Computed values

At the LDA level, Pd4GeSi (P-6m2) (at 2.5 GPa) shows a N(E) within ~0.2 eV of E_F of 0.459 states/eV per atom.

According to HSE06@PBE, InGa2P3 (Imm2) (at 1 GPa) has a calculated electronic band gap of 2.15 eV.

According to HSE06, MnGeO3 ilmenite (uniaxially strained by -1.2% along [0001]) has a calculated minimum vertical band gap of 3.594 eV and a largest on-site spin moment of 4.565 μ_B. As measured, MnGeO3 (R-3) has an ordered moment of 4.6 μB (for Mn, at 4.2 K, by neutron diffraction, on a powder).

According to HSE06, ScBN2 (Pna2_1) has a calculated minimum vertical band gap of 3.149 eV.

At the HSE06@PBE level, CdZn5SeTe5 (P3m1) shows a calculated minimum vertical band gap of 1.214 eV.

According to PBEsol, pyrite-type RuS2 (Pa-3) (+0.75% biaxial strain in the (001) plane) has a calculated electronic band gap of 0.47 eV. Experiment gives unstrained RuS2 (Pa-3) a band gap of 1.22 eV (single crystal, optical absorption).

At the PBE level, Ba2LaSbO6 (Fm-3m) shows a heat of formation of -2.61 eV per atom.

At the PBE+U level, cesium potassium manganese oxide (Cs2K2Mn3O5) (P-1) shows a net magnetic moment μ of 0.00 μB/atom.

At the WC level, the Au-Pd-Sn compound AuPdSn2 (P-31m) (remark: doubtful) shows a N(E) within ~0.4 eV of E_F of 0.365 states/eV per atom.

At the PBE level, strontium calcium copper oxide (SrCa2Cu3O6) (Cmmm) shows a heat of formation of -1.74 eV per atom.

According to PBE, CdHgSeTe (R3m) (at 1 GPa) has a lattice parameter along the a axis of 4.513 Å, a c-axis lattice parameter of 22.07 Å, a density of 6.647 g/cm^3, an average nearest-neighbor distance ⟨d_NN⟩ of 2.727 Å, a min. Se–1NN distance of 2.690 Å and a maximum distance from Se to its first-shell neighbors of 2.714 Å.

At the PBE level, the Ta-W-Pt compound Ta3W2Pt5 (P4/mmm) ((001) biaxial strain, ε = -0.75%) shows a N(E) within ~0.2 eV of E_F of 0.698 states/eV per atom, an E_strained − E_unstrained of 2.529 meV/atom and a mean in-plane stress (negative in compression) of -3.473 GPa.

According to PW91, scandium gallium nitride (Sc5Ga2N7) (R-3m) has a directional harmonic mean hole mass ⟨1/m_h*⟩⁻¹ of 0.659 m₀.

At the PBEsol+D3(BJ) level, a 2D form of bismuth telluride (Bi2Te3) shows an ionization potential (IP) of 5.31 eV.

According to r²SCAN, strontium tin titanium oxide (Sr2SnTiO6) (Pmm2) (remark: doubtful: it includes the strain energy of another functional's geometry) has a heat of formation of -2.98 eV per atom.

According to PW91, Si4C (Imma) (remark: doubtful: it includes the strain energy of another functional's geometry) has a heat of formation of 0.48 eV per atom.

According to PBEsol, TaSbV2O10 (P4) has a m_e* of 1.16 m₀.

At the PBEsol level, cubic SrTiO3 (Pm-3m) shows a V/N of 11.8 A^3/atom. As measured, it has a volume of 11.91 Å³/atom (diffraction).

At the PBE level, the Tm-La-V-Ni compound TmLa6VNi2 (P4/mbm) shows a V/N of 28.3 A^3/atom.

According to PBEsol, InPb4Te5 (I4/mmm) (-3% uniaxial strain along [100], other dimensions held) (remark: doubtful: the k-mesh, or the interpolation on it, may be too coarse) has a N(E) within ~0.2 eV of E_F of 0.149 states/eV per atom.

At the CHGNet 0.3.0 (machine-learned potential) level, tungsten niobium carbide (WNb2C3) (P-3m1) shows a V/N of 11.1 A^3/atom.

At the PBE+D3(BJ) level, SbB3N4 (Pmm2) shows a N(E) within ~0.2 eV of E_F of 0.218 states/eV per atom.

According to MACE-MPA-0 (machine-learned potential), bismuth ruthenium iron oxide (Bi2RuFeO6) (R3) ((0001) biaxial strain, ε = +0.5%) has a V/N of 13.1 A^3/atom.

According to r2SCAN+rVV10, cadmium tin sulfide (CdSn5S6) (Pm) ((010) biaxial strain, ε = +1.5%) has a maximum distance from S to its first-shell neighbors of 3.327 Å and an ε_⊥ (normal to the (010) plane) of -0.736 %.

According to PET-OMat-S (machine-learned potential), InTe (Fm-3m) (at 2 GPa) has a V/N of 29.8 A^3/atom. Experimentally, InTe (Fm-3m) at ambient pressure has a volume of 29.22 Å³/atom (diffraction).

According to PBEsol, YAgOTe (R3m) has a calculated electronic band gap of 0.00 eV.

At the PBE level, titanium silicide (TiSi) (Cmmm) (remark: without LO-TO splitting) shows an ω_max(Γ) of 352 cm-1.

According to PET-OMat-S (machine-learned potential), Al2B2N3Sb (Cm) has a V/N of 14.0 A^3/atom.

At the RPBE level, cadmium magnesium telluride (CdMgTe2) (P3m1) shows a V/N of 36.8 A^3/atom.

According to PBE, CsRbLi4Br6 (C2/m) has a m_e* of 0.36 m₀.

According to r²SCAN, rhombohedral BaTiO3 (R3m) has a V/N of 13.1 A^3/atom. As measured, it has a volume of 12.84 Å³/atom (diffraction).

At the SevenNet-l3i5 (machine-learned potential) level, GaAlSb2 (Pmn21) shows a V/N of 29.9 A^3/atom.